First-principles data

Calculations on Sn2SeTe (R-3m) (at 1.5 GPa) with DFT-PBEsol yield an average volume per atom of 28 Å^3/atom.
Calculations on Zr2NbSiO8 (I-4) with DFT-r2SCAN (remark: doubtful) yield a mean density of states in a window of roughly ±0.4 eV centred on EF of 0.299 states/eV per atom.
With DFT-PBE, we obtain for Cu6AgCo (P4/mmm) a maximum local spin moment of 1.391 μ_B.
Experimentally, VN (Fm-3m) has a volume of 8.79 Å³/atom (diffraction). With SCAN, we obtain for cubic VN an average volume per atom of 9 Å^3/atom.
Calculations on BiRuFe2O6 (R3) (at 5 GPa) with PW91 (remark: not the ground state) yield a mean density of states in a window of roughly ±0.2 eV centred on EF of 0.624 states/eV per atom, a spin polarization around the Fermi energy of -60.27 % and a maximum local spin moment of 3.438 μ_B.
Calculations on Sn2Zn4SiGeN8 (P1) (under biaxial strain of -1% in the (001) plane) with PW91 yield a hole effective mass (harmonic mean over directions) of 0.470 m_0.
Calculations on Ga3Cd5 (Pmmm) with DFT-PBEsol yield an average volume per atom of 20 Å^3/atom.
With DFT (LDA), we obtain for CoFeVGe (F-43m) ([111] axis strained by -2.25%, remaining dimensions unchanged) a mean density of states in a window of roughly ±0.2 eV centred on EF of 0.529 states/eV per atom, an average Fermi velocity of 1.920 10⁵ m/s, a spin polarization around the Fermi energy of 77.32 % and a maximum local spin moment of 1.017 μ_B.
With PET-OMat-S (machine-learned potential), we obtain for AlCuTi2 (Pmmm) a ΔEf of -0.2 eV/atom.
Calculations on BeBrCl (Ima2) (-2% [001] uniaxial strain) with PBE+D3(BJ) yield an average volume per atom of 24 Å^3/atom.
Calculations on AlScN2 (P4/mmm) with GW (G0W0 from PBE) yield a computed band gap Eg of 1.8 eV.
With vdW-DF2, we obtain for Al4MoTi (F222) a mean density of states in a window of roughly ±0.2 eV centred on EF of 1.123 states/eV per atom, a spin polarization around the Fermi energy of 0.34 % and a maximum local spin moment of 0.149 μ_B.
Calculations on AlIn4P4As (Imm2) with DFT (LDA) yield a hole effective mass (harmonic mean over directions) of 0.139 m_0, a Voigt–Reuss–Hill shear modulus of 34.91 GPa, an aggregate Young's modulus Y (VRH) of 90.09 GPa, a Poisson's ratio (Hill) of 0.290 and a Vickers hardness predicted by an empirical model of 5.271 GPa.
With DFT-PBE, we obtain for HgAuLu6 (Pm-3) a unit-cell parameter a of 5.888 Å, a crystal density of 11.77 g/cm3 and a mean nearest-neighbour (NN) spacing of 3.021 Å.
Calculations on W2O3Te3 (Cmmm) with DFT-PBEsol yield a mean density of states in a window of roughly ±0.2 eV centred on EF of 0.436 states/eV per atom.
With DFT-PBEsol, we obtain for In2GeSiO7 (Cm) an average volume per atom of 12 Å^3/atom.
Calculations on CSi3 (P3m1) with PW91 yield a mean density of states in a window of roughly ±0.2 eV centred on EF of 0.201 states/eV per atom and an average Fermi velocity of 5.090 10⁵ m/s.
With WC, we obtain for Al3Co2Ni (P-3m1) a mean density of states in a window of roughly ±0.2 eV centred on EF of 0.546 states/eV per atom, a spin polarization around the Fermi energy of 8.06 % and a maximum local spin moment of 0.430 μ_B.
Calculations on GaB3N3P (Pmm2) with MACE-MPA-0+D3(BJ) (machine-learned potential) yield a minimum optical phonon frequency ω_min at the Γ point (imaginary modes negative) of 43.97 1/cm.
In the lab, unstrained MnSi (B20, P213) shows a saturation moment per atom of 0.2 μB (spontaneous moment per Mn; helimagnetic in zero field). With DFT-PBEsol, we obtain for FeSi-type MnSi (under biaxial strain of -1% in the (001) plane) a net magnetic moment μ of 0.5 μ_B/atom.
With DFT-HSE06, we obtain for an isolated sheet of CoBr2 (strained -1.5% along both in-plane axes) an ionization potential of 6.9 eV.
With PET-OMAD-S (machine-learned potential), we obtain for GaAlIn4As4Sb2 (P3m1) ([1-100] axis strained by -2.4%, remaining dimensions unchanged) a ΔE vs. the undeformed cell of 4.874 meV atom⁻¹ and an applied uniaxial stress (σ > 0 for tension) of -2.312 GPa.
Calculations on PtNi3 (Pm-3m) (keeping the Ni3Fe lattice) with DFT-PBEsol (remark: doubtful) yield an average Fermi velocity of 2.504 10⁵ m/s and a spin polarization around the Fermi energy of -55.25 %.
Calculations on Sn2GeSi (Cm) with PBE+D3 yield an average volume per atom of 23 Å^3/atom.